{"formula": "hexagonal close-packed Ni", "case": "uniaxial strain ε = +0.8% along [1-100]", "experiment": "unstrained Ni (Fm-3m): volume = 10.94 Å³/atom (293 K, diffraction)", "xc": "MACE-MPA-0 (machine-learned potential)", "volume [Å³ per atom]": 10.9}
{"formula": "Sb5AlAs6", "sg": "P-4m2", "case": "at 6 gigapascals", "xc": "r2SCAN meta-GGA", "density [g/cm³]": 5.732, "mean distance to the nearest neighbour [Å]": 2.608, "mean distance from the Sb site to its 4 nearest neighbours [Å]": 2.693}
{"formula": "RuCuZn4", "sg": "P6/mmm", "xc": "SevenNet-0 (machine-learned potential)", "remark": "without LO-TO splitting", "highest zone-center phonon [cm⁻¹]": 220}
{"formula": "SnTiS2Se2", "sg": "P2/m", "case": "same cell size and shape as SnHfS2Se2", "xc": "DFT-LDA", "calculated band gap [eV]": 0.00}
{"formula": "Ga3Al3As5Sb", "sg": "Cm", "case": "(001)-plane biaxial strain: +1%", "xc": "GGA-PBE", "electron effective mass [electron masses]": 0.04}
{"formula": "PdS2", "sg": "Pbca", "case": "+1% biaxial strain in the (001) plane", "xc": "PBE+D3(BJ)", "remark": "doubtful", "density of states within about 0.4 eV of the Fermi level [states/eV per atom]": 0.249, "energy relative to the unstrained cell [meV/atom]": 1.898}
{"formula": "hcp Ti", "case": "uniaxial strain ε = +0.5% along [1-100]", "xc": "WC", "density of states within about 0.2 eV of the Fermi level [states/eV per atom]": 1.101}
{"formula": "W2MoO9", "sg": "Cmmm", "case": "-2.25% biaxial strain in the (001) plane", "xc": "PET-MAD-S 1.6 (machine-learned potential)", "volume [Å³ per atom]": 14.3}
{"formula": "Zr2CP", "sg": "P4/mmm", "xc": "DFT-LDA", "density of states within about 0.2 eV of the Fermi level [states/eV per atom]": 0.326, "mean Fermi velocity [10⁵ m/s]": 7.001, "shear modulus (Hill average) [GPa]": 126.3, "Young's modulus (Hill average) [GPa]": 309.7, "elastic constant C11 [GPa]": 347.4, "elastic constant C12 [GPa]": 152.9}
{"formula": "TiSnS4", "case": "atomically thin sheet, both in-plane lattice constants changed by +1.2%", "xc": "GGA-PBEsol", "remark": "doubtful: the gap is so narrow that the bands may be crossed or inverted", "calculated band gap [eV]": 0.07}
{"formula": "B6N5P", "sg": "Cm", "case": "(010)-plane biaxial strain: -2%", "xc": "GGA-PBEsol", "volume [Å³ per atom]": 6.5}
{"formula": "SnSiGeO6", "sg": "P1", "case": "+0.8% biaxial strain in the (010) plane", "xc": "GGA-PBEsol", "electron effective mass [electron masses]": 0.47}
{"formula": "Ba2TiNbS6", "sg": "P-3m1", "case": "-2.4% uniaxial strain along [1-100]", "xc": "GGA-PBEsol", "remark": "doubtful", "density of states within about 0.2 eV of the Fermi level [states/eV per atom]": 0.114}
{"formula": "Y3InGaN5", "sg": "R3m", "xc": "GGA-PBE", "calculated smallest direct gap [eV]": 1.547}
{"formula": "MnTe", "sg": "Fm-3m", "experiment": "MnTe (NiAs type, P63/mmc): optical gap = 1.3 eV (approximate value)", "xc": "HSE06 hybrid DFT", "remark": "not the ground state", "calculated band gap [eV]": 0.00}
{"formula": "InScZnO4", "sg": "R3m", "case": "(11-20)-plane biaxial strain: -0.8%", "xc": "GGA-PBEsol", "remark": "doubtful", "hole mass (harmonic mean over directions) [m_e]": 1.988}